Task: estimate the HSE06 result for AgIn2SbTe2 in I-4m2, #119.
Answer: computed least direct gap 0.50 eV and computed band gap with spin-orbit coupling 0.27 eV

Task: estimate the r2SCAN result for rock-salt lithium chloride in Fm-3m, #225.
Answer: computed least direct gap 7.29 eV
Experiment gives it a band gap of 9.4 eV (NaCl structure).

Q: What does HSE06 give for MoMn2P12 in C2/c, #15?
A: The computed least direct gap is 1.15 eV and the computed band gap with spin-orbit coupling is 0.75 eV.

Q: What does HSE06 give for ruarsite (RuAsS) in P21/c?
A: The computed least direct gap is 2.02 eV, the density is 7.24 g/cm³ and the energy above competing phases is 12 meV/atom.
When it is measured, the density is 7.08 g/cm³ (ruarsite).

Q: What does r2SCAN0 give for tysonite-type bismuth fluoride?
A: The computed least direct gap is 8.11 eV, the density is 8.75 g/cm³ and the energy above competing phases is 14 meV/atom.
In the lab, BiF3 (phase not stated) shows a density of 8.25 g/cm³ (293 K).

Task: estimate the HSE06+D3 result for Cu3TaTeSe3 in R3m.
Answer: computed least direct gap 2.71 eV, computed band gap with spin-orbit coupling 1.99 eV, density 6.84 g/cm³ and energy above competing phases 17 meV/atom

Q: What does HSE06 give for ZnAlSbTe in Pmn2_1, #31?
A: The computed least direct gap is 2.11 eV, the computed band gap with spin-orbit coupling is 1.89 eV, the density is 4.86 g/cm³ and the energy above competing phases is 11 meV/atom.

Q: What does HSE06 give for Ba2Hf3Nb4O18 in P2_1/c, #14?
A: The computed least direct gap is 4.97 eV.

Q: What does HSE06 give for stannite CuZn2GaS4?
A: The computed least direct gap is 2.58 eV, the computed band gap with spin-orbit coupling is 2.58 eV, the density is 4.18 g/cm³ and the energy above competing phases is 2 meV/atom.

Task: estimate the r2SCAN+U result for PtVO4 in I4_1md, #109.
Answer: computed least direct gap 1.10 eV

Q: What does HSE06 give for Ba2CuO2Cl in R-3m, #166?
A: The computed least direct gap is 3.89 eV.

Q: What does HSE06 give for Li2GeO3 in Cmc21?
A: The computed least direct gap is 5.65 eV and the computed band gap with spin-orbit coupling is 5.60 eV.
Experimentally, it has an optical gap of 6.0 eV.

Task: estimate the HSE06 result for rubidium thulium double tungstate in C2/c, #15 (remark: 4f levels left out).
Answer: computed least direct gap 5.16 eV

Q: What does HSE06 give for BeCN2 in I-4m2?
A: The computed least direct gap is 5.53 eV.

Task: estimate the HSE06 result for Gd2S3-type scandia.
Answer: computed least direct gap 3.97 eV
Measurements on Sc2O3 (Ia-3) find a band gap of 6.3 eV.

Task: estimate the HSE06 result for BaCu2GeS4 in P3_121, #152.
Answer: computed least direct gap 2.39 eV
Experiment gives it a band gap of 2.49 eV (UV-vis diffuse reflectance).

Q: What does HSE06 give for cubic gallium(III) phosphide?
A: The computed least direct gap is 2.87 eV and the computed band gap with spin-orbit coupling is 2.22 eV.
As measured, it has a smallest direct gap of 2.78 eV (E0 end point of the alloy series) and a band gap of 2.26 eV (approximate).

Q: What does HSE06 give for TlScTiO4 in P4/nmm, #129?
A: The computed least direct gap is 3.28 eV.

Q: What does HSE06 give for CdAlSbTe in R3m, #160?
A: The computed least direct gap is 1.78 eV.

Task: estimate the HSE06 result for GeSiS3 in P2_1/c, #14.
Answer: computed least direct gap 2.90 eV

Q: What does HSE06 give for tin sesquioxide in R-3, #148?
A: The computed least direct gap is 3.51 eV and the computed band gap with spin-orbit coupling is 3.21 eV.

Task: estimate the HSE06 result for MnV2O5 in Cmcm, #63.
Answer: computed least direct gap 1.72 eV

Q: What does HSE06 give for Cs2Te3 in Cmc21?
A: The computed least direct gap is 1.26 eV and the computed band gap with spin-orbit coupling is 1.10 eV.

Task: estimate the HSE06 result for Sb2O2Se in I4/mmm, #139.
Answer: computed least direct gap 1.54 eV